Calculations on β-cristobalite silicon(IV) oxide (I-42d, #122) with WC yield a mean atomic volume of 15.3 Å^3/atom. Experimentally, SiO2 (P3221) has a volume of 12.56 Å³/atom (diffraction).
Calculations on PbSe6Sn5 (C2/m, #12) with PET-OMat-S (machine-learned potential) yield a mean atomic volume of 28.2 Å^3/atom.
With DFT-HSE06, we obtain for HgIn4As4S (R3m) a mean atomic volume of 28.1 Å^3/atom.
With DFT-HSE06, we obtain for Zn2SO (Pmc21) a mean atomic volume of 15.5 Å^3/atom.
Calculations on Be2Cd3SSe4 (Imm2, #44) with DFT-r2SCAN yield a mean atomic volume of 22.9 Å^3/atom.
With r2SCAN+SOC, we obtain for BY (Cmcm, #63) a mean atomic volume of 18.5 Å^3/atom.
With DFT-PBEsol, we obtain for ordered In0.25Ga0.75N (P-4m2, #115) (uniaxially strained by +0.75% along [100]) a mean atomic volume of 12.3 Å^3/atom.
Calculations on Na3Sr3AsSb2 (P-62m) (at 1.5 GPa) with DFT-r2SCAN yield a mean atomic volume of 29.2 Å^3/atom.
With MACE-MPA-0 (machine-learned potential), we obtain for OSiTi4 (P2/m, #10) a mean atomic volume of 14.1 Å^3/atom.
With PET-OMat-S (machine-learned potential), we obtain for In6Al2Sb5As3 (Cm) a mean atomic volume of 32.1 Å^3/atom.
Calculations on ordered Cd0.6Zn0.4Se0.2Te0.8 (R3m, #160) with DFT-PBEsol yield a mean atomic volume of 30.4 Å^3/atom.
Calculations on Al3TaTi2 (Pmmm, #47) with DFT-PBEsol yield a mean atomic volume of 16.0 Å^3/atom.
Calculations on B2 LaMg (Pm-3m, #221) with AM05 yield a mean atomic volume of 30.0 Å^3/atom. In experiments on it, the volume is 31.29 Å³/atom (diffraction).
With DFT-r2SCAN, we obtain for GePd4 (Cmmm, #65) a mean atomic volume of 15.8 Å^3/atom.
Calculations on Rb2WO2F4 (C2/m) with r2SCAN0+SOC yield a mean atomic volume of 16.5 Å^3/atom.
With DFT-PBEsol, we obtain for BaCuO2SeSr (I4/mmm, #139) a mean atomic volume of 18.5 Å^3/atom.
Calculations on AsCd2I (I-42d, #122) (under 1 GPa pressure) with DFT-HSE06 yield a mean atomic volume of 33.4 Å^3/atom.
With DFT-PBEsol, we obtain for CSi4Sn (Imm2, #44) (under 8 GPa pressure) a mean atomic volume of 17.1 Å^3/atom.
Calculations on Na2MgZnAs2 (P-4m2) with PET-OMat-S (machine-learned potential) yield a mean atomic volume of 22.5 Å^3/atom.
Calculations on La2TiY (Pmmm, #47) with r2SCAN+SOC yield a mean atomic volume of 30.3 Å^3/atom.
With DFT-r2SCAN, we obtain for AsLiSr (P6_3/mmc, #194) a mean atomic volume of 23.8 Å^3/atom. As measured, AsLiSr (Pnma) has a volume of 23.13 Å³/atom (295 K, diffraction).
With SevenNet-0+D3(BJ) (machine-learned potential), we obtain for Ba2CCl2N2 (C2/m, #12) a mean atomic volume of 24.7 Å^3/atom.
Calculations on ordered In0.5Al0.5P0.5Sb0.5 (Pmm2, #25) with PET-OMAD-S (machine-learned potential) yield a mean atomic volume of 26.8 Å^3/atom.
Calculations on Br5CuFr2 (P4/mmm, #123) with DFT-PBEsol yield a mean atomic volume of 36.1 Å^3/atom.